BEEF-vdW run on η-TiNi3 (P63/mmc) finished: formation energy from the elements = -0.5 eV per atom [expt.: formation enthalpy = -169 kJ/mol (by direct synthesis calorimetry)]
DFT (LDA) run on rock-salt YS (Fm-3m) finished: formation energy from the elements = -2.2 eV per atom
optB88-vdW run on spinel Cr2O4Zn finished: formation energy from the elements = -2.1 eV per atom [expt.: formation enthalpy = -1554 kJ/mol (298 K)]
r2SCANh run on LiMgVO4 (Cmcm) finished: formation energy from the elements = -2.7 eV per atom
vdW-DF2 run on B20 MnSi (P213, No. 198) finished: formation energy from the elements = -0.1 eV per atom [expt.: formation enthalpy = -58.8 kJ/mol (298 K)]
rev-vdW-DF2 run on AlNiY (P-62m, No. 189) finished: formation energy from the elements = -0.6 eV per atom
vdW-DF2 run on Na6OS8Si3 (P21/c, No. 14) finished: formation energy from the elements = -1.3 eV per atom
r2SCAN0 run on AuLa (Pnma, No. 62) finished: formation energy from the elements = -0.9 eV per atom